Simulation summary

- Cd₃HgSTe₃ (#156): LDA shear modulus (Hill average) 14.41 GPa, Young's modulus (Hill average) 39.30 GPa, elastic constant C11 67.58 GPa, elastic constant C12 40.45 GPa, elastic constant C13 34.10 GPa
- MgCdCl₄ (#12): PET-OMAD-S+D3(BJ) (machine-learned potential) shear modulus (Hill average) 13.40 GPa, Young's modulus (Hill average) 34.19 GPa, Poisson's ratio (Hill average) 0.276
- GeSb₂Se₂Te₂ (#160): rVV10 shear modulus (Hill average) 21.41 GPa, Young's modulus (Hill average) 53.89 GPa, elastic constant C11 76.95 GPa, elastic constant C12 23.83 GPa, elastic constant C13 24.90 GPa
- GeSiSO₃ (#1): MACE-MPA-0 (machine-learned potential) shear modulus (Hill average) 23.92 GPa, Young's modulus (Hill average) 56.77 GPa, highest zone-centre vibration of the computed cell 910.5 cm⁻¹, energy of mixing from GeSiO4 and GeSiS4 in the I-4 structure 47.43 meV/atom, Poisson's ratio (Hill average) 0.186, longitudinal speed of sound in a polycrystal 4.666 km/s
- Sb₂Te₃ (#62): MACE-MPA-0+D3(BJ) (machine-learned potential) shear modulus (Hill average) 9.33 GPa, Young's modulus (Hill average) 24.79 GPa, Poisson's ratio (Hill average) 0.329; vs experimental value: Sb2Te3 (R-3m): shear modulus 18 GPa (polycrystal, 300 K, resonant ultrasound), Young's modulus 45 GPa (polycrystal, 300 K, resonant ultrasound)
- YTaO4 (P21): MACE-MPA-0 (machine-learned potential) shear modulus (Hill average) 76.66 GPa, Young's modulus (Hill average) 197.9 GPa, highest zone-centre vibration of the computed cell 761.5 cm⁻¹, Poisson's ratio (Hill average) 0.290, longitudinal speed of sound in a polycrystal 5.879 km/s, transverse speed of sound in a polycrystal 3.195 km/s; vs experimental value: YTaO4 (P2/c): Young's modulus 182 GPa (film, nanoindentation)
- CsLaNF (#160): PBE shear modulus (Hill average) 21.16 GPa, Young's modulus (Hill average) 55.46 GPa, elastic constant C11 98.50 GPa, elastic constant C12 41.54 GPa, elastic constant C13 23.12 GPa
- W2MoCrC4 (Pmm2): SevenNet-0 (machine-learned potential) shear modulus (Hill average) 107.4 GPa, Young's modulus (Hill average) 289.5 GPa, Poisson's ratio (Hill average) 0.348
- HfTiGe₂Si₂ (#22): PET-OMat-S (machine-learned potential) shear modulus (Hill average) 83.86 GPa, Young's modulus (Hill average) 204.3 GPa
- K₈LiAlP₄ (#12): PET-OMat-S (machine-learned potential) shear modulus (Hill average) 6.62 GPa, Young's modulus (Hill average) 17.05 GPa
- ZrTiMoN₃ (#6): MACE-MPA-0 (machine-learned potential) shear modulus (Hill average) 101.5 GPa, Young's modulus (Hill average) 267.8 GPa, Poisson's ratio (Hill average) 0.319, longitudinal speed of sound in a polycrystal 7.337 km/s, transverse speed of sound in a polycrystal 3.780 km/s, elastic Debye temperature 570.1 K
- ScIn₂N₃ (#71): PET-OMat-S (machine-learned potential) shear modulus (Hill average) 94.98 GPa, Young's modulus (Hill average) 239.8 GPa, highest zone-centre vibration of the computed cell 495.6 cm⁻¹, energy of mixing from ScN and InN in the Fm-3m structure 48.70 meV/atom, Poisson's ratio (Hill average) 0.263, longitudinal speed of sound in a polycrystal 6.505 km/s